Within LAK, PtSb (space group Fm-3m) is found to have a density of states within about 0.2 eV of the Fermi level of 0.460 states/eV per atom, a mean Fermi velocity of 12.00 10⁵ m/s and an energy relative to the P63/mmc structure of 104.8 meV/atom.

Within rev-vdW-DF2, MoVS4 (space group P-6m2) (+1% (0001) biaxial strain) is found to have a strain normal to the (0001) plane of -0.401 %.

Within PBE+D3(BJ), demicheleite-(Cl) (BiSCl) (uniaxial strain ∥ [010]: +3%, transverse dimensions constant) is found to have a computed smallest direct gap of 1.785 eV. In the lab, unstrained BiSCl (SbSI type, Pnma) shows a band gap of 1.89 eV.

Within PET-MAD-S 1.6 (machine-learned potential), PdTe2 (space group Pa-3) is found to have a lowest optical phonon at the zone centre (negative if imaginary) of 51.92 cm⁻¹.

YSc2In2N5 (space group Immm) (-0.8% (001) biaxial strain) was studied in DFT-PBE (remark: doubtful), where its mean electronic relative permittivity equals 10.09 and its long-wavelength refractive index (mean over directions) equals 3.177.

beta-Fe2PO5 (uniaxial strain ∥ [110]: +1%, transverse dimensions constant) was studied in DFT (r2SCAN), where its density of states within about 0.4 eV of the Fermi level equals 0.140 states/eV per atom, its largest spin moment on one atom equals 3.904 μB, its energy relative to the unstrained cell equals 0.847 meV/atom and its uniaxial stress, positive in tension equals 2.918 GPa. In the lab, unstrained Fe2PO5 (Pnma) shows an ordered moment of 4.22 μB (for Fe, the larger of two iron sites, at 12.1 K).

Within DFT-PBE, Al2AgCu (space group P-6m2) (cell parameters taken from Co2AgCu) is found to have a density of states within about 0.2 eV of the Fermi level of 0.312 states/eV per atom and a mean Fermi velocity of 8.313 10⁵ m/s.

Within MACE-MPA-0 (machine-learned potential), Ag3Cu3Sn2 (space group Pm) (+1% biaxial strain in the (100) plane) is found to have a volume of 17.0 Å³ per atom.

Within DFT (r2SCAN), Hf5C2Ge2Sn (space group R3m) is found to have a density of 9.611 g/cm³, a mean distance to the nearest neighbour of 2.373 Å, a lattice constant a of 3.354 Å, a lattice constant c of 62.80 Å and a mean distance from the Hf site to its first shell of neighbours of 2.412 Å.

Within PBE+D3(BJ), NbMoSSe3 (space group P3m1) (uniaxial strain ∥ [1-100]: +2%, transverse dimensions constant) is found to have a density of states within about 0.2 eV of the Fermi level of 0.465 states/eV per atom, an energy relative to the unstrained cell of 3.713 meV/atom and a uniaxial stress, positive in tension of 3.248 GPa.

hcp Co (space group P63/mmc) (+1.6% (0001) biaxial strain) was studied in PW91, where its volume equals 11.0 Å³ per atom. Experiment gives unstrained Co (P63/mmc) a volume of 11.07 Å³/atom (diffraction).

SrAl2TiO6 (space group Imm2) (-3% (010) biaxial strain) was studied in rigid-ion Morse (force field), where its energy relative to the unstrained cell equals 20.92 meV/atom and its mean in-plane stress, positive in tension equals -10.95 GPa.